Calculated properties

PET-OMat-S (machine-learned potential) gives hexagonal RbPb2AsBr2 (P-6m2) a polycrystalline shear modulus in the Voigt-Reuss-Hill approximation of 10.46 GPa, a Young's modulus E in the Hill approximation of 27.51 GPa, a C11 of 35.40 GPa, a C12 of 21.15 GPa, a C13 of 15.66 GPa and a C33 of 48.55 GPa.
optB86b-vdW gives a sheet of Sn2WCrS8 (remark: doubtful: the average over energy may be far from the value at the Fermi level itself, and can even change the other way) a D(E) averaged from about 0.2 eV below to about 0.2 eV above EF of 0.401 states/eV per atom.
vdW-DF2 gives Si2GeO6 (C2) (-1% biaxial strain in the (001) plane) (remark: doubtful) a directionally averaged hole effective mass (harmonic mean) of 4.029 m_0.
PBE gives orthorhombic Al3As2Sb (Imm2) a largest As–ligand distance in the first coordination shell of 2.512 Å.
PBEsol predicts that trigonal MgNi2O3 (P-3m1) has a magnetization M of 0.67 μ_B/atom.
HSE06@PBE predicts that orthorhombic MgZn2Se3 (Pmm2) has a theoretical Eg^dir of 2.457 eV.
LDA predicts that RuRh (P2/m) has a V/N of 13.2 Å^3/atom.
r2SCAN gives orthorhombic K2TeOF4 (Cmcm) (at 1.5 GPa) a largest Te–ligand distance in the first coordination shell of 1.792 Å and a relative volume variation of -5.220 %.
MACE-MPA-0 (machine-learned potential) predicts that TiNbO4 (Cmmm) has a V/N of 11.5 Å^3/atom.
PBEsol predicts that orthorhombic CuCrTiTe4 (Ima2) has a V/N of 24.4 Å^3/atom.
PW91 predicts that D022 NbAl3 (I4/mmm) (+2.4% uniaxial strain along [001]) has a V/N of 16.4 Å^3/atom.
MACE-MPA-0 (machine-learned potential) gives L12 Fe3Pt (Pm-3m) (-2.4% biaxial strain in the (001) plane) a V/N of 12.9 Å^3/atom. In the lab, unstrained Fe3Pt (Pm-3m) shows a volume of 14.49 Å³/atom (diffraction).
SevenNet-0+D3(BJ) (machine-learned potential) predicts that rhombohedral Ga4AlPAs4 (R3m) (-1% biaxial strain in the (0001) plane) has a strain energy per atom of 1.761 meV atom⁻¹ and a mean in-plane stress (negative in compression) of -1.268 GPa.
PET-OMat-S (machine-learned potential) gives rhombohedral Zn5Sb (R32) an E_f of 0.09 eV per atom.
LAK predicts that brezinaite (Cr3S4) (C2/m) (remark: not the ground state) has a magnetization M of 1.43 μ_B/atom.
PBE predicts that tetragonal Ba2ZrTiO6 (P4/mmm) (at 2.5 GPa) has a relative volume variation of -1.563 %.
MACE-MPA-0 (machine-learned potential) predicts that IrPtAl2 (P4/mmm) has a lowest optical phonon frequency at Γ (imaginary shown as negative) of 45.84 1/cm.
r²SCAN0 predicts that Pb5Se3Te2 (C2/m) (-2.4% biaxial strain in the (0001) plane) has a theoretical Eg^dir of 1.580 eV.
SevenNet-0 (machine-learned potential) gives tetragonal LaTiO2Se (P4/mmm) a C44 of 15.82 GPa and a ν (Hill average) of 0.357.
GLLB-SC predicts that a sheet of Pt3CdSe4 has a theoretical band gap of 0.73 eV.
PBEsol gives rhombohedral CaB3C3 (R3m) a bulk modulus B of 142 GPa.
PBE predicts that In2Pb (Fd-3m) has a theoretical band gap of 0.00 eV.
PBEsol predicts that hexagonal ZrN (P6_3/mmc) has a V/N of 12.3 Å^3/atom. In experiments on ZrN (Fm-3m), the volume is 11.99 Å³/atom (diffraction).
HSE06@PBE gives LaNbSe4 (I41/a) (-1% biaxial strain in the (001) plane) a theoretical band gap of 1.79 eV.